Computed values

DFT-HSE06 gives RhBO₃ in R3̄c, no. 167 a theoretical least direct gap of 3.23 eV.
DFT-HSE06 gives BiInTe in Pnma, no. 62 a theoretical least direct gap of 0.96 eV.
DFT-HSE06 predicts that Ca₂RuH₆ in Fm3̄m, no. 225 has a theoretical least direct gap of 3.91 eV.
DFT-HSE06 gives SrZn₂N₂ in P3̄m1, no. 164 a theoretical least direct gap of 1.65 eV, a density of 6.09 g/cm³ and an energy above competing phases of 5 meV/atom. In the lab, it shows a band gap of 1.6 eV (powder).
DFT-HSE06 gives AuAsS in P2₁/c, no. 14 a theoretical least direct gap of 0.58 eV.
DFT-HSE06 gives LiCu₂AsS₄ in I4̄2m, no. 121 a theoretical least direct gap of 1.78 eV.
r²SCANh predicts that SnGeO₄ in Cmmm, no. 65 has a theoretical least direct gap of 2.91 eV, a density of 6.70 g/cm³ and an energy above competing phases of 53 meV/atom.
DFT-HSE06 predicts that Zn₃BeSe₄ in I4̄2m, no. 121 has a theoretical least direct gap of 3.04 eV.
DFT-HSE06 gives BaCaMgAs₂ in Cmc2₁, no. 36 a theoretical least direct gap of 1.47 eV.
DFT-HSE06 gives indium niobate (InNbO₄) in P2/c, no. 13 a theoretical least direct gap of 4.94 eV.
DFT-HSE06 gives sodium magnesium fluoride (NaMgF₃) in Cmcm, no. 63 a theoretical least direct gap of 9.26 eV.
DFT-HSE06 gives CaB2C6 in Amm2 a theoretical least direct gap of 0.94 eV.
DFT-HSE06 predicts that Bi₃SbS₆ in P2₁/m, no. 11 has a theoretical least direct gap of 1.88 eV.
DFT-HSE06 predicts that Sb(SH)S in Pnma has a theoretical least direct gap of 2.72 eV.
DFT-HSE06 predicts that cubic perovskite strontium titanium oxide has a theoretical least direct gap of 3.71 eV. In experiments on it, the smallest direct gap is 3.75 eV (cubic perovskite).
DFT-HSE06 predicts that wurtzite-derived Mg₂SbN₃ has a theoretical least direct gap of 2.70 eV.